Computed values

Compound & Space group & System & observed & Theory & Remark & Result \\
\hline
PuRh$_{3}$ & #221 & - & - & HSE06 & doubtful & D(E) averaged from about 0.2 eV below to about 0.2 eV above E$_{F}$ 1.655 states/eV per atom \\
Mg$_{2}$Al$_{2}$CdS$_{6}$ & #12 & - & - & r²SCAN & - & directional harmonic mean hole mass ⟨1/m$_{h}$*⟩⁻¹ 0.670 mₑ \\
SnVS$_{2}$Se$_{2}$ & #164 & - & - & rVV10 & without LO-TO splitting & highest phonon wavenumber at q = 0 (without LO–TO splitting) 342 cm-1 \\
MnTe$_{2}$ (manganese ditelluride) & #227 & - & - & LDA & doubtful: it includes the strain energy of another functional's geometry & E − E(R-3m) 1.64 meV atom⁻¹ \\
Cs2TaOBr5 & I4mm & - & - & HSE06 & - & computed VBM–CBM gap 3.15 eV \\
Ag$_{2}$CoI$_{4}$ & #111 & moments aligned ↑↑↓ & - & TM & - & largest local magnetic moment (spin contribution) 2.390 μ_B; energy relative to the state initialized with parallel spins -3.733 meV per Co atom \\
ZrRh & #221 & - & - & PBEsol & - & D(E) averaged from about 0.2 eV below to about 0.2 eV above E$_{F}$ 0.923 states/eV per atom; mean Fermi velocity ⟨v$_{F}$⟩ 5.600 10⁵ m/s \\
HfW$_{2}$Se$_{8}$ & #164 & - & - & HSE06+D3(BJ) & doubtful & average electron effective mass 0.57 mₑ \\
TiSiO$_{4}$ (titanium orthosilicate) & #47 & biaxial ε$_{∥}$ = -2%, (001) plane & - & PBEsol & - & total energy per atom referenced to zero strain 17.21 meV atom⁻¹; mean in-plane normal stress in the tension-positive convention -15.16 GPa \\
β-dichromium nitride & - & - & volume = 9.97 Å³/atom (diffraction) & PBEsol & - & volume 9.4 A^3/atom \\
RbSnBi & #186 & - & - & r²SCAN+D3(BJ) & - & volume 40.3 A^3/atom \\
ScRu$_{2}$BP & #63 & - & - & HSE06 & - & computed VBM–CBM gap 0.00 eV \\
V2Ni & I4/mcm & - & - & RPA@r²SCAN & - & E$_{form}$ -0.06 eV atom⁻¹ \\
orthorhombic zinc silicon nitride & - & shear strain of +1.5% between the [001] and [100] directions & - & MS-B86bl & - & computed VBM–CBM gap 3.49 eV \\
Cd4Zn4Se7Te & P3m1 & - & - & Stillinger-Weber (force field) & without LO-TO splitting & highest phonon wavenumber at q = 0 (without LO–TO splitting) 320 cm-1 \\
Hf$_{2}$MoCo$_{6}$Al$_{3}$ & #123 & biaxial ε$_{∥}$ = +2.4%, (001) plane & - & MACE-MPA-0 (machine-learned potential) & doubtful: it relaxed to a cell whose proportions differ from the given one's by over 8% & total energy per atom referenced to zero strain 5.876 meV atom⁻¹; mean in-plane normal stress in the tension-positive convention 2.364 GPa \\
Rb$_{2}$CaMgBi$_{2}$ & #115 & - & - & PBEsol & - & E$_{form}$ -0.61 eV atom⁻¹ \\
BaMg$_{3}$Ge$_{8}$O$_{20}$ & #6 & - & - & HSE06 & - & strong-absorption edge at α = 10 × 10⁴ cm⁻¹ 5.674 eV; reflectance at 589 nm 8.991 %; n at 589 nm 1.857; imaginary part of the refractive index at 589 nm 0.000; n at 193 nm 2.142; imaginary part of the refractive index at 193 nm 0.254 \\
Pd$_{2}$CuAuZn & #63 & - & - & PET-OMat-S (machine-learned potential) & - & E$_{form}$ -0.30 eV atom⁻¹ \\
BaIrPtO$_{6}$ & #149 & biaxial ε$_{∥}$ = +1%, (0001) plane & - & M06-SX & - & largest local magnetic moment (spin contribution) 1.606 μ_B \\
Nb4Mo8IrRh3 & Cm & -3% biaxial strain in the (001) plane & - & r²SCAN+SOC & - & D(E) averaged from about 0.4 eV below to about 0.4 eV above E$_{F}$ 0.976 states/eV per atom \\
Zr$_{3}$PdSi$_{3}$ & #12 & - & - & r²SCAN & - & minimum first-shell distance around Pd 2.383 Å; distance from palladium to the furthest atom in its first coordination sphere 2.510 Å \\
Fe3Co4Sn & P4/mmm & - & - & PET-OMat-S (machine-learned potential) & - & volume 12.5 A^3/atom \\
CsHgScF$_{6}$ & #149 & constrained to the CsHgGaF$_{6}$ lattice & - & HSE06 & doubtful: two programs disagree under PBEsol & directional harmonic mean hole mass ⟨1/m$_{h}$*⟩⁻¹ 6.414 mₑ \\
wurtzite InN & P63mc & - & InN (F-43m): highest zone-centre phonon = 457 cm⁻¹ (film, Raman scattering) & GFN1-xTB (tight binding) & without LO-TO splitting & highest phonon wavenumber at q = 0 (without LO–TO splitting) 432 cm-1 \\
Mo$_{4}$Au$_{3}$O$_{12}$ & #204 & - & - & BEEF-vdW & - & D(E) averaged from about 0.4 eV below to about 0.4 eV above E$_{F}$ 0.305 states/eV per atom \\
Sc$_{4}$Ag$_{2}$AuAl & #166 & - & - & PBEsol & - & volume 19.2 A^3/atom \\
BaB$_{2}$O$_{3}$F$_{2}$ & #157 & - & - & LDA & doubtful: it includes the strain energy of another functional's geometry & E$_{form}$ -3.27 eV atom⁻¹ \\
Mn$_{3}$B$_{4}$ & #71 & (010) plane strained biaxially by +2%, remaining dimensions unchanged & unstrained Mn3B4 (Immm): ordered moment = 2.92 μB (powder, for Mn, Mn at 2(c) site, neutron diffraction) & PBEsol & - & D(E) averaged from about 0.2 eV below to about 0.2 eV above E$_{F}$ 0.615 states/eV per atom; spin polarisation of the electronic states near the Fermi level 17.68 %; largest local magnetic moment (spin contribution) 1.857 μ_B; total energy per atom referenced to zero strain 10.71 meV atom⁻¹; mean in-plane normal stress in the tension-positive convention 10.90 GPa \\
NpSe & Pm-3m & - & NpSe (Fm-3m): ordered moment = 1.3 μB (for Np) & HSE06 & - & D(E) averaged from about 0.2 eV below to about 0.2 eV above E$_{F}$ 1.289 states/eV per atom; spin polarisation of the electronic states near the Fermi level 95.45 %; largest local magnetic moment (spin contribution) 4.180 μ_B \\
SnS (tin monosulfide) & #221 & - & SnS (Pnma): volume = 24.54 Å³/atom (diffraction) & PBEsol & - & volume 20.9 A^3/atom \\
Ti$_{2}$FeIr$_{2}$PdZn$_{2}$ & #115 & - & - & PBEsol & - & E$_{form}$ -0.57 eV atom⁻¹ \\